DFT results

Au2NiMg8 [C2/m] by r²SCAN → calculated electronic band gap E_g with SOC included 0.00 eV
AuY8Ge5 [I-4] by r²SCAN → calculated electronic band gap E_g with SOC included 0.00 eV
Ca2Os3B5 [C2] by r²SCAN → calculated electronic band gap E_g with SOC included 0.00 eV
GaIrRuHf [F-43m] by r²SCAN → calculated electronic band gap E_g with SOC included 0.00 eV
CmFePO [P4/nmm] by r²SCAN → calculated electronic band gap E_g with SOC included 0.00 eV
Ga2Pt9Sc [P4/mmm] by r²SCAN → calculated electronic band gap E_g with SOC included 0.00 eV
Sr2TaNbO6 [Fm-3m] by r²SCAN → calculated electronic band gap E_g with SOC included 0.00 eV
Sc3BiK4O8 [R-3m] by HSE → calculated electronic band gap E_g with SOC included 3.19 eV
CrHfB2 [Amm2] by r²SCAN → calculated electronic band gap E_g with SOC included 0.00 eV
Ga2AuRh4Cr [P4/mmm] by r²SCAN → calculated electronic band gap E_g with SOC included 0.00 eV
AgMoHf2 [P4/mmm] by r²SCAN → calculated electronic band gap E_g with SOC included 0.00 eV
Ir3MgSi7 [R-3c] by r²SCAN → calculated electronic band gap E_g with SOC included 0.00 eV
InY9Si3S21 [R3] by HSE → calculated electronic band gap E_g with SOC included 2.99 eV
GeTaTe6 [C2/m] by HSE → calculated electronic band gap E_g with SOC included 0.00 eV
IrSnAuS3 [Cmcm] by r²SCAN → calculated electronic band gap E_g with SOC included 0.00 eV
Bi3Pd12Te [P4/mmm] by r²SCAN → calculated electronic band gap E_g with SOC included 0.00 eV
Ni3Th7 [P6_3mc] by r²SCAN → calculated electronic band gap E_g with SOC included 0.00 eV; vs observed: band gap 0 eV (a metal, no gap)
Pd2SbTe2 [P6_3/mmc] by HSE → calculated electronic band gap E_g with SOC included 0.00 eV
SnRu2Ge [P4/mmm] by r²SCAN → calculated electronic band gap E_g with SOC included 0.00 eV
Ba2SnBiSb [Pmmn] by r2SCAN+rVV10 → calculated electronic band gap E_g with SOC included 0.00 eV
RuHfSi2 [Immm] by r²SCAN → calculated electronic band gap E_g with SOC included 0.00 eV
YPt3Ga2 [P63/mmc] by r²SCAN → calculated electronic band gap E_g with SOC included 0.00 eV
Ni3Pt4Al2 [C2/m] by r²SCAN → calculated electronic band gap E_g with SOC included 0.00 eV
SnAu4Sb3 [Imm2] by r²SCAN → calculated electronic band gap E_g with SOC included 0.00 eV